Computed values

Task: estimate the r2SCAN+U result for Ba2Mn2O5 (space group Pbam, no. 55).
Answer: maximum local moment m_max 3.23 μ_B, saturation magnetization 0.00 T and energy advantage of parallel spin alignment over the best alternative arrangement -18.4 meV per magnetic atom

Task: estimate the DFT-r2SCAN result for Zr3Ni(011) surface (space group Cmcm, no. 63) (no spin).
Answer: surface energy σ 1.84 J m⁻²

Task: estimate the DFT-r2SCAN result for PtIn8O8 (space group Fm-3m, no. 225).
Answer: volume per atom 15.9 Å³ per atom

Task: estimate the DFT-r2SCAN result for LaYAl2O6 (space group P21/m, no. 11).
Answer: heat of formation -3.60 eV per atom

Task: estimate the DFT-PBE result for CsNi2Cu2Se2(010) surface (space group Cmmm, no. 65) (another cut, no spin).
Answer: surface energy σ 0.47 J m⁻²

Q: What does VASP (PBEsol) give for GaP:C ([C] = 10^17 cm⁻³, growth temperature 900 °C, anion share 0)?
A: The log₁₀(p/cm⁻³) is 16.98, the EA − EV is 0.0392 eV, the log10 of the solid solubility limit in atoms/cm³ is 16.14 and the dopant supersaturation is 0.203 eV.

Task: estimate the DFT-PBE result for Ni3TiS5 (space group P-3m1, no. 164).
Answer: density 4.06 g/cm³, atomization energy per atom 4.52 eV per atom and DOS at the Fermi level 0.84 per eV per atom

Q: What does DFT-PBEsol give for Pt/Ni1/Co3/Pt1/Zn1 at −2.5% strain?
A: The elastic energy Eel of the magnetic film plus cap is 2.42 J m⁻².

Q: What does DFT-PBE give for RhZnGa (space group Fdd2, no. 43)?
A: The net spin moment is 0.00 Bohr magnetons per atom.

Task: estimate the DFT-r2SCAN result for Na3MgH5 (space group P4/mbm, no. 127).
Answer: density 1.43 g/cm³, energy relative to the most stable decomposition products 14 meV per atom and atomization energy per atom 2.13 eV per atom

Task: estimate the DFT-r2SCAN result for La2MgSn2 (space group P4/mbm, no. 127).
Answer: volume per atom 30.4 Å³ per atom

As measured, BaMg2Si2 (I4/mmm) has a volume of 23.98 Å³/atom (diffraction).
Q: What does DFT-r2SCAN give for BaMg2Si2 (space group I4/mmm, no. 139)?
A: The volume per atom is 23.9 Å³ per atom.

Task: estimate the DFT-r2SCAN result for TlAlF4 (space group P4/mmm, no. 123).
Answer: heat of formation -3.26 eV per atom

Q: What does DFT-r2SCAN give for LaNi2B2C (space group I4/mmm, no. 139)?
A: The density is 6.90 g/cm³, the energy relative to the most stable decomposition products is 3 meV per atom, the atomization energy per atom is 6.01 eV per atom and the DOS at the Fermi level is 0.36 per eV per atom.

Q: What does r2SCAN+rVV10 give for WN2 (space group P-6m2)?
A: The heat of formation is -0.44 eV per atom.

Task: estimate the DFT-r2SCAN result for VFeP2 (space group P63/mmc).
Answer: heat of formation -0.58 eV per atom